{"formula": "LaCu2Sn2 (112) surface", "sg": "P4/nmm", "xc": "DFT-r2SCAN", "remark": "on (112), next to Cu and La", "activation barrier E_a for CO2(ads) dissociation calculated with the r2SCAN functional [eV]": 0.90, "DFT-r2SCAN transition-state energy for bond cleavage in CO2 [eV]": -0.18}
{"formula": "Bi5S7 (001) surface", "sg": "C2/m", "xc": "RPBE", "remark": "relaxed again to a c axis 9% longer than its try's", "*CO adsorption energy ΔE from RPBE [eV]": -0.05}
{"formula": "RbTaI6", "sg": "R-3", "xc": "r2SCAN+rVV10", "atomic volume [Å³ per atom]": 40.1}
{"formula": "MgS2O7", "sg": "P-1", "xc": "DFT-r2SCAN", "degree of elongation of the equilibrium particle shape": 1.38, "flatness of the equilibrium crystal habit": 1.29, "dominant facet family's share of the equilibrium crystal shape (ECS) area [%]": 37, "⟨γ⟩_Wulff [J/m²]": 0.35, "energy of formation of a 5 nm nanocrystal [eV per atom]": -1.751, "sphericity Ψ of the equilibrium particle shape": 0.837}
{"formula": "In7IrAs8S32", "sg": "I-4", "xc": "r2SCAN+rVV10", "remark": "the magnetic order is undecided", "highest magnetic moment on any atom [μB]": 0.73, "magnetization [T]": 0.02, "E(lowest non-FM order) − E(FM) [meV per magnetic atom]": 0.0}
{"formula": "AgAu5Si", "sg": "P4/mmm", "xc": "DFT-r2SCAN", "G [GPa]": 27, "modulus of elasticity in tension [GPa]": 76}
{"formula": "Ti7GeO16", "sg": "Pc", "xc": "the study of doping limits (r2SCAN, against HSE06's band edges)", "E_C − E_F at the n-type doping limit [eV]": 0.03}
{"formula": "ReIr (10-11) surface", "sg": "P-6m2", "xc": "DFT-r2SCAN", "surface formation energy [J/m²]": 3.45}
{"formula": "LaWN3", "sg": "C2/c", "xc": "DFT-r2SCAN", "atomic volume [Å³ per atom]": 16.6}
{"formula": "La17Sn6ReO36", "sg": "P1", "xc": "DFT-r2SCAN", "crystal density [g/cm^3]": 6.05, "decomposition energy (negative if stable) [meV atom⁻¹]": 147, "E_coh [eV per atom]": 6.28}
{"formula": "LiAlSiO4", "sg": "I-4", "case": "spin-paired calculation", "xc": "DFT-r2SCAN", "atomic volume [Å³ per atom]": 11.4, "measured": "LiAlSiO4 (Pna21): volume 11.54 Å³/atom (diffraction)"}
{"formula": "Pb3TiO5", "sg": "P2_1", "case": "indium atom occupying a titanium lattice site (InTi)", "xc": "the study of a defect (r2SCAN, against HSE06's band edges, with one trapped carrier's self-interaction removed)", "defect formation energy at mid-gap under the most favorable growth conditions [eV]": 0.43}
{"formula": "Mg2CdZnS4", "sg": "I-42m", "xc": "r2SCAN+rVV10", "E_f [eV per atom]": -1.26}
{"formula": "Bi4Te5S", "sg": "Cm", "xc": "r2SCAN+D4", "calculated E_gap [eV]": 0.75}
{"formula": "Ba16MnSc7Mo8O48", "sg": "Fm-3m", "xc": "r2SCAN+U", "E_f [eV per atom]": -3.06}
{"formula": "Ga8TiGe3Br32", "sg": "C2/m", "xc": "rev-vdW-DF2", "crystal density [g/cm^3]": 4.00, "decomposition energy (negative if stable) [meV atom⁻¹]": 30}
{"formula": "Mg2Pd5Te", "sg": "Pbam", "xc": "DFT-r2SCAN", "G [GPa]": 29, "modulus of elasticity in tension [GPa]": 81}
{"formula": "L12 Pd3Sn (111) surface", "sg": "Pm-3m", "case": "slab: large", "xc": "DFT-r2SCAN", "E_ads(H) from r2SCAN [eV]": -0.70}
{"formula": "Ta8Al16C21", "sg": "R3m", "case": "spin-paired calculation", "xc": "DFT-r2SCAN", "atomic volume [Å³ per atom]": 11.0}
{"formula": "Tm3PtAg2", "sg": "P-3m1", "xc": "r2SCAN+rVV10", "E_f [eV per atom]": -0.73}
{"formula": "CeZnGe", "sg": "P6_3/mmc", "xc": "DFT-r2SCAN", "degree of elongation of the equilibrium particle shape": 1, "flatness of the equilibrium crystal habit": 1.1, "⟨γ⟩_Wulff [J/m²]": 1.07, "energy of formation of a 5 nm nanocrystal [eV per atom]": -0.545, "contribution of {0001} to the surface area of the equilibrium crystal shape (ECS) [%]": 0.2}
{"formula": "Zn3SeS2", "sg": "P3m1", "xc": "DD-r2SCANH with spin-orbit coupling", "calculated E_gap [eV]": 3.14}
{"formula": "CaAu6Bi2", "sg": "P3m1", "xc": "DFT-r2SCAN", "E_f [eV per atom]": -0.28}
{"formula": "NbSe2", "sg": "Pmmn", "xc": "r2SCAN+rVV10", "highest magnetic moment on any atom [μB]": 0.50, "magnetization [T]": 0.01, "abs(P(E_F)) [%]": 18, "E(lowest non-FM order) − E(FM) [meV per magnetic atom]": -4}
{"formula": "Co6Al19", "sg": "C2/m", "case": "neutral cobalt vacancy (VCo)", "xc": "DFT-r2SCAN", "net moment change per monovacancy (ΔM_vac) [μB]": 0.00}
{"formula": "Ba2BN2Br", "sg": "R-3m", "xc": "r2SCAN+rVV10", "crystal density [g/cm^3]": 4.34, "decomposition energy (negative if stable) [meV atom⁻¹]": -25, "E_coh [eV per atom]": 5.25}
{"formula": "LaSnBi", "sg": "P4/nmm", "xc": "DFT-r2SCAN", "crystal density [g/cm^3]": 8.09, "decomposition energy (negative if stable) [meV atom⁻¹]": 159, "E_coh [eV per atom]": 3.87, "D(E_F) [per eV per atom]": 0.58}
{"formula": "TlAlS", "sg": "P31m", "xc": "r2SCAN+rVV10", "magnetic moment per atom [Bohr magnetons per atom]": 0.00}
{"formula": "CuInSnSe4", "sg": "I-4", "xc": "DFT-HSE06", "calculated minimum direct band gap [eV]": 1.31}
{"formula": "AgBiI4", "sg": "Imma", "xc": "DFT-HSE06", "calculated E_gap [eV]": 1.84, "measured": "AgBiI4 (rudorffite, hexagonal setting, R-3m): band gap 1.72 eV (powder, UV-vis diffuse reflectance)"}
{"formula": "Mg2MnGa3", "sg": "Cmcm", "xc": "DFT-r2SCAN", "E_f [eV per atom]": -0.20}
{"formula": "NbBrCl4 (1-10) surface", "sg": "P-1", "xc": "r2SCAN+rVV10", "surface formation energy [J/m²]": 0.12}